Measurements on unstrained HfN (Fm-3m) find a band gap of 0 eV (a metal, no gap). Within hybrid DFT (HSE06), rock salt HfN in No. 225 ([111] axis strained by +1.6%, remaining dimensions unchanged) is found to have a computed band gap of 0.00 eV. MAX-phase Ta2GaC ((0001)-plane biaxial strain: +1.2%) was studied in HISS+SOC, where its computed band gap equals 0.00 eV. Cr3MnSn2 in P4mm was studied in hybrid DFT (HSE06), where its computed band gap equals 0.00 eV. Within DFT (PBEsol), W4AuSnC2 in No. 187 is found to have a computed band gap of 0.00 eV. Within DFT (r2SCAN), Ta3TiRh2 in No. 99 is found to have a computed band gap of 0.00 eV. Within rev-vdW-DF2, La2Au in Pnnm (on the lattice of La2Ir) is found to have a computed band gap of 0.00 eV. Within DFT (PBEsol), CsK3H4 in No. 139 ((001)-plane biaxial strain: +0.8%) is found to have a computed band gap of 2.37 eV. Measurements on unstrained GaSe (P63/mmc) find a band gap of 2.0 eV. beta-GaSe ([1-100] axis strained by +1.5%, remaining dimensions unchanged) was studied in CAM-B3LYP, where its computed band gap equals 4.17 eV.